Computed values

Mg2HfIn in P4/mmm was studied in r2SCAN meta-GGA, where its cell volume per atom equals 21.0 Å3/atom. Hf$_{3}$TiN$_{2}$ in Amm2 was studied in DFT (PBEsol), where its cell volume per atom equals 14.3 Å3/atom. MgZrCuRh in P-42m was studied in HSE06 hybrid DFT, where its cell volume per atom equals 16.4 Å3/atom. Cd8Cu in C2/m was studied in DFT (PBEsol), where its cell volume per atom equals 20.1 Å3/atom. Within Stillinger-Weber (force field), HgCd3Te4 in R3m is found to have a cell volume per atom of 33.9 Å3/atom. Within DFT (PBEsol), Cd3Hg2Se3TeS in Cm is found to have a cell volume per atom of 28.9 Å3/atom. GaInN2 in P-3m1 was studied in r2SCAN+D3(BJ), where its cell volume per atom equals 13.0 Å3/atom. Zr$_{2}$S$_{3}$Se in Fmm2 was studied in r2SCAN+D3(BJ), where its cell volume per atom equals 18.7 Å3/atom. Au$_{8}$Ag$_{2}$InGa in C2/m (Immm ordering) was studied in DFT (PBEsol), where its cell volume per atom equals 17.1 Å3/atom. MgRh$_{4}$Al$_{3}$ in I4/mmm was studied in PET-MAD-S 1.6 (machine-learned potential), where its cell volume per atom equals 13.5 Å3/atom. Within r2SCAN+rVV10, In4AlN4Sb in R3m is found to have a cell volume per atom of 17.4 Å3/atom. potassium pentachlorooxomolybdate(V) in I4mm was studied in PET-OMat-S (machine-learned potential), where its cell volume per atom equals 27.7 Å3/atom. In experiments on K2MoOCl5 (Pnma), the volume is 25.21 Å³/atom (diffraction).